Task: estimate the r²SCAN result for rhombohedral AlGaIn₂S₆ (space group R3, rhombohedral).
Answer: density 4.340 g/cm³, mean distance to the nearest neighbour 2.421 Å, lattice constant a 6.354 Å, lattice constant c 17.03 Å, mean distance from Ga to its 6 nearest neighbours 2.506 Å and mean distance from In to its 6 nearest neighbours 2.616 Å

Q: What does SevenNet-0+D3(BJ) (machine-learned potential) give for P-site C in trigonal Ga₄PAs₂Sb (space group P3m1, trigonal) (site fraction 1/4)?
A: The substitution energy is 3.2 eV.

Task: estimate the r²SCAN result for Se-site Cl (3-fold site) in rhombohedral GeSc₂Se₂Te₂ (space group R3m, rhombohedral) (site fraction 1/8).
Answer: density of states within about 0.4 eV of the Fermi level 0.279 states/eV per atom

Task: estimate the PBE result for Al-site Sn (next to 9 Al and 3 Cu) in monoclinic Al₃Cu (space group C2/m, monoclinic) (site fraction 1/27).
Answer: density of states within about 0.4 eV of the Fermi level 0.343 states/eV per atom

Task: estimate the rVV10 result for a neutral Te monovacancy (site 1 of 2) in trigonal Zr₃Se₄Te₂ (space group P3m1, trigonal) (cell size N_atoms = 36) (remark: doubtful).
Answer: density of states within about 0.4 eV of the Fermi level 0.335 states/eV per atom

Q: What does PBEsol give for cubic AlSc₃N₄ (space group P4̄3m, cubic)?
A: The mean electronic relative permittivity is 6.347.

Q: What does PBEsol give for a neutral In vacancy in InLiO (space group P4/mmm) (24-atom cell)?
A: The density of states within about 0.4 eV of the Fermi level is 0.209 states/eV per atom.

Q: What does PBE+D3(BJ) give for a sheet of HfZrS4 (space group C2/m) (2 layers)?
A: The cleavage energy is 0.4 J/m2.

Task: estimate the r²SCAN result for a 2D sheet of SnMgGe₂O₄ (remark: doubtful).
Answer: ionization energy 5.5 eV

Task: estimate the r²SCAN result for tetragonal zirconium titanate (space group I4₁/a, tetragonal) (remark: doubtful: it includes the strain energy of another functional's geometry).
Answer: energy of mixing from ZrO2 and TiO2 in the P42/nmc structure -59.58 meV/atom

Q: What does PBEsol give for a (110) film of Ta (about 14 Å thick, with Ti for the outermost Ta)?
A: The calculated band gap is 0.0 eV.

Q: What does r2SCAN+rVV10 give for orthorhombic CoTiSi₄ (space group Amm2, orthorhombic)?
A: The density of states within about 0.2 eV of the Fermi level is 0.535 states/eV per atom.

Q: What does PBEsol give for monoclinic BPS₂O₂ (space group C2, monoclinic)?
A: The mean electronic relative permittivity is 4.357 and the long-wavelength refractive index (mean over directions) is 2.087.

Q: What does PBEsol give for α-iron(II) sulphate (remark: doubtful: it includes the strain energy of another functional's geometry)?
A: The formation energy is -1.3 eV/atom.
In the lab, it shows a formation enthalpy of -932 kJ/mol (powder, 298.15 K, enthalpy of solution).

Task: estimate the WC result for a neutral Ag monovacancy (9-fold site) in trigonal Ag₄Zr₃Ge₂ (space group P31m, trigonal) (cell size N_atoms = 27).
Answer: density of states within about 0.4 eV of the Fermi level 0.491 states/eV per atom

Q: What does PBEsol give for a neutral N monovacancy in hexagonal indium mononitride (36-atom supercell, In-rich conditions)?
A: The formation energy is 1.5 eV.

Q: What does PBE+D3(BJ) give for a 2D sheet of rhombohedral GaInSeTe (space group R3m, rhombohedral) (number of layers: 3)?
A: The calculated band gap is 0.7 eV.

Q: What does PBE give for rhombohedral Al₂CS (112̄0) (space group R3̄m, rhombohedral) (8.0 Å thick film) (remark: doubtful)?
A: The density of states within about 0.2 eV of the Fermi level is 0.069 states/eV per atom.

Q: What does MACE-MPA-0+D3(BJ) (machine-learned potential) give for a 2D sheet of triclinic triarsenic acid (space group P1̄, triclinic) (number of layers: 2)?
A: The cleavage energy is 0.6 J/m2.

Q: What does PBE give for monoclinic AgPS₃ (space group C2/m, monoclinic)?
A: The mean distance from S to its nearest neighbour is 2.056 Å.

Task: estimate the PBE result for orthorhombic Au₂Ag₃Eu (space group Cmmm, orthorhombic).
Answer: net magnetic moment 1.2 μB/atom

Task: estimate the rev-vdW-DF2 result for trigonal Pb₃CSe (space group P3m1, trigonal).
Answer: density of states within about 0.2 eV of the Fermi level 0.392 states/eV per atom

Q: What does PBE give for monoclinic Si₃C₂Ge (100) (space group C2, monoclinic) (5.1 Å thick film)?
A: The surface energy is 1.1 J/m2.

Q: What does PBE+D3(BJ) give for As2SSe2 (space group Cm)?
A: The lowest optical phonon at the zone centre (negative if imaginary) is 55.25 cm⁻¹.

Q: What does RPBE give for the (11-20) surface of RhPt (space group R-3m) (5.5 Å film)?
A: The calculated band gap is 0.0 eV.

Task: estimate the r2SCAN+D3(BJ) result for P substituting for Se in WSSe (space group P-3m1) (1 in 8).
Answer: calculated widest gap near the Fermi level 0.805 eV and calculated gap between filled and empty levels 0.000 eV
In experiments on WSSe (P3m1), the optical gap is 1.9 eV (film, 1 layer, 0 K, photoluminescence).

Task: estimate the PBEsol result for monoclinic Cu₅Ni (001) (space group P2/m, monoclinic) (18.7 Å thick film) (remark: doubtful: it includes the strain energy of another functional's geometry).
Answer: surface energy 1.7 J/m2

Task: estimate the PET-OMat-S (machine-learned potential) result for trigonal CrGeTe₂ (101̄0) (space group P3̄m1, trigonal) (10.8 Å thick film).
Answer: surface energy 0.2 J/m2

Task: estimate the PBEsol result for monoclinic Nb₄Hf₂B₃C₂ (space group C2, monoclinic).
Answer: density of states within about 0.4 eV of the Fermi level 0.367 states/eV per atom

Task: estimate the WC result for tetragonal Cu₂SrSb₂ (110) (space group P4/nmm, tetragonal) (6.8 Å thick film) (remark: doubtful: it includes the strain energy of another functional's geometry).
Answer: surface energy 0.8 J/m2

Task: estimate the PBEsol result for orthorhombic In₃P₂Sb (space group Imm2, orthorhombic) (remark: doubtful: it includes the strain energy of another functional's geometry).
Answer: formation energy -0.1 eV/atom

Task: estimate the HSE06 result for orthorhombic HgCdTe₂ (110) (space group Pmc2₁, orthorhombic) (8.0 Å thick film).
Answer: calculated band gap 1.7 eV